| Formula | Space group | System | Functional | Remark | Result | measured |
|---|---|---|---|---|---|---|
| CsCl-type RuTi | - | at p = 7.5 GPa | DFT (r2SCAN) | - | volume 14.0 Å³/atom | RuTi (Pm-3m) at ambient pressure: volume = 14.47 Å³/atom (diffraction) |
| W3NbS8 | #187 | - | GFN1-xTB (tight binding) | doubtful: the average over energy may be far from the value at the Fermi level itself, and can even change the other way | density of states within about 0.4 eV of the Fermi level 0.263 states/eV per atom | - |
| Na2KCl3 | #71 | uniaxial strain ε = +3% along [100] | DFT-PBEsol | - | longest distance from K to its first shell of neighbours 3.053 Å; mean transverse strain -0.846 % | - |
| Bi3SbTe6 | #6 | under biaxial strain of +3% in the (001) plane | MACE-MPA-0+D3(BJ) (machine-learned potential) | - | energy relative to the unstrained cell 9.234 meV/atom; mean in-plane stress, positive in tension 1.412 GPa | - |
| VHfO4 | #7 | - | SCAN | - | largest spin moment on one atom 1.009 μB | - |
| AlGa2ScO6 | #146 | - | DFT (r2SCAN) | - | mean electron effective mass 0.38 m_e | - |
| ReTiSe4 | #187 | - | DFT (LDA) | doubtful: it includes the strain energy of another functional's geometry | formation energy -0.59 eV/atom | - |
| TiNbN2 | #123 | at the lattice parameters of HfTiN2 | SevenNet-0 (machine-learned potential) | - | elastic constant C44 55.38 GPa; Poisson's ratio (Hill average) 0.342; longitudinal speed of sound in a polycrystal 7.693 km/s; transverse speed of sound in a polycrystal 3.771 km/s; elastic Debye temperature 570.9 K | - |
| Ga2InN3 | #156 | +2.25% [11-20]/[0001] shear strain | DFT-PBEsol | doubtful: the gap is so narrow that the bands may be inverted | hole mass (harmonic mean over directions) 0.288 m_e | - |
| VLi2S2 | #115 | - | DFT-PBEsol | doubtful: it includes the strain energy of another functional's geometry | formation energy -0.93 eV/atom | - |
| ZrSSe | #160 | - | r²SCAN+D3(BJ) | - | volume 24.0 Å³/atom | - |
| MoV4NbC6 | #187 | - | DFT-PBEsol | - | formation energy -0.13 eV/atom | - |
| lithium metatitanate | #71 | +1.12% [001]/[100] shear strain | DFT-PBEsol | - | energy relative to the unstrained cell 0.139 meV/atom; shear stress 0.455 GPa | - |
| RuCr2PdP4 | #164 | under biaxial strain of -2.4% in the (0001) plane | DFT-PBE | - | computed band gap 0.00 eV | - |
| tin disulfide | - | 2D form, ε_biax = +3% in plane | DFT-PBEsol | - | energy relative to the unstrained cell 18.08 meV/atom; mean in-plane stress, positive in tension 2.392 N/m | - |
| In3Ga5N8 | Pm | - | vdW-DF-C09 | - | mean electron effective mass 0.10 m_e | - |
| Zn6SeS2Te3 | #157 | under biaxial strain of -0.8% in the (0001) plane | DFT (r2SCAN) | - | computed smallest direct gap 0.855 eV | - |
| WSSe | #160 | - | HSE06@PBE | - | computed band gap 1.27 eV | WSSe (R3m): optical gap = 1.84 eV (film, 1 layer, photoluminescence band centre) |
| Zr2HfCN2 | #5 | C2 atomic arrangement with 50% mixed pairs | DFT-PBE | - | density of states within about 0.4 eV of the Fermi level 0.272 states/eV per atom; energy relative to the Imm2 order -2.611 meV/atom | - |
| MoWO6 | P4mm | - | DFT-PBEsol | doubtful: the gap is so narrow that the bands may be crossed or inverted | computed band gap 0.11 eV | - |
| β-silicon nitride | #176 | at p = 3 GPa | DFT-PBE | - | volume 10.5 Å³/atom | Si3N4 (P63/m) at ambient pressure: volume = 10.42 Å³/atom (diffraction) |
| HfSi3C2Ge2 | #156 | - | r²SCAN+rVV10 | - | density of states within about 0.2 eV of the Fermi level 0.317 states/eV per atom | - |
| ScInGaAlS6 | R3 | -1.5% biaxial strain in the (11-20) plane, other dimensions held | DFT-PBE | - | mean distance to the nearest neighbour 2.442 Å; shortest distance from Ga to its first shell of neighbours 2.421 Å; longest distance from Ga to its first shell of neighbours 2.548 Å | - |
| HgCd2S3 | #44 | -2.25% (001) biaxial strain, out-of-plane dimension fixed | MACE-MPA-0+D3(BJ) (machine-learned potential) | - | lowest optical phonon at the zone centre (negative if imaginary) 21.89 cm⁻¹ | - |
| Ti2ScKO6 | #123 | - | MS2 | - | computed smallest direct gap 2.427 eV | - |
| CuAu2Co | #12 | - | DFT-PBEsol | - | density of states within about 0.2 eV of the Fermi level 1.014 states/eV per atom; spin polarisation near the Fermi level -72.22 %; largest spin moment on one atom 1.711 μB | - |
| CsGeBrI2 | #123 | - | DFT-PBEsol | - | density 4.736 g/cm³; mean distance to the nearest neighbour 3.069 Å; lattice constant a 5.895 Å; lattice constant c 5.441 Å; mean distance from the Br site to its 2 nearest neighbours 2.721 Å | - |
| In2Pt8As | #123 | - | rev-vdW-DF2 | - | density of states within about 0.4 eV of the Fermi level 0.411 states/eV per atom | - |
| WZrHfC | #187 | - | DFT-PBEsol | - | density of states within about 0.2 eV of the Fermi level 0.896 states/eV per atom | - |
| AuBi3 | P4/mmm | at 1 GPa | DFT-PBEsol | - | change in volume -1.700 % | - |
| MnTe | Cmcm | - | DFT-PBEsol | - | longest distance from Te to its first shell of neighbours 2.825 Å | - |
| VNbTi2O8 | #47 | under biaxial strain of +1% in the (100) plane | DFT-PBEsol | - | longest distance from O to its first shell of neighbours 2.021 Å; strain normal to the (100) plane -0.722 % | - |